DFT results

η-carbide-type Ti4Cu2O, point defect Ni_Cu, 1 in 8 by HSE → N(E) within ~0.4 eV of EF 0.320 states/eV per atom, spin polarization P close to the Fermi level -9.85 %, total magnetization of the cell 10.37 μB, largest single-site spin moment (m_max) 0.503 μB
HgGeSe (P2_1/m, no. 11) by HSE → calculated energy band gap 0.00 eV
HfZr6In (P4/mmm), neutral In interstitial, 32-atom cell, from the pure elements by TM (remark: doubtful: it includes the strain energy of another functional's geometry) → E_f 2.23 eV
Ti3V2CN4 (I4mm, no. 107), point defect v_Ti^0 (site 3 of 3), 50-atom cell, from the pure elements by r²SCAN → E_f 3.90 eV
Cd2SnSiAs4 (I-4, no. 82), (100) slab, 14.9 Å film by r²SCAN → surface energy σ 0.73 J/m^2
Ca4Pt3 (R-3m) by OFR2 → N(E) within ~0.2 eV of EF 0.359 states/eV per atom
BaAg2Te2 (Pnma, no. 62), (010) slab, 9.2 Å film by GGA-PBEsol → E_vac − E_CBM 3.17 eV
Cd4Zn3S6Se (R3m, no. 160), point defect V_Cd^0 (site 1 of 4), 42-atom cell by GGA-PBEsol (remark: doubtful) → total magnetization of the cell 0.486 μB, largest single-site spin moment (m_max) 0.082 μB
CaFeIrP2 (I-4m2, no. 119) by r²SCAN → formation energy -0.80 eV/atom
H2InAsO5 (P-1), Pb substituting for In, 1 in 4 by PET-OMat-S (machine-learned potential) → energy of substitution 2.14 eV
Y2ScZn (P4mm, no. 99), (110) slab, 4.8 Å film by HISS (remark: doubtful: it includes the strain energy of another functional's geometry) → surface energy σ 1.00 J/m^2
SnGe3Si6 (Cm, no. 8) by M06-2X (remark: doubtful: the k-points may have missed a band edge, or a crossing of bands) → calculated maximum bandgap in the neighbourhood of the Fermi energy 2.671 eV, calculated HOMO-LUMO energy gap ΔEHL 2.671 eV
Na2O (P4_2/mnm, no. 136) by MACE-MPA-0 (machine-learned potential) → volume 17.1 Å³ per atom [measured: Na2O (Fm-3m): volume = 14.25 Å³/atom (diffraction)]
cubic TaC, point defect Y_Ta, 1 in 16 by r²SCAN → unit cell dimension a 4.492 Å, average distance from the dopant site to its 6 nearest neighbors 2.327 Å, volume change per atom 2.009 %
Pb3Sn2HgTe6 (Pm, no. 6), point defect P_Te (next to 5 Pb and 1 Sn), 1 in 12 by r²SCAN (remark: doubtful: the cells may differ in a second way, such as a distortion that only some of them made, so their differences needn't come from the stated change) → N(E) within ~0.4 eV of EF 0.278 states/eV per atom
TiWCo3Al3 (P-4m2) by PBEsol+DMFT → long-time d-shell moment in the paramagnet (maximum over sites) 0.506 μB, largest instantaneous d-shell moment m_inst 1.660 μB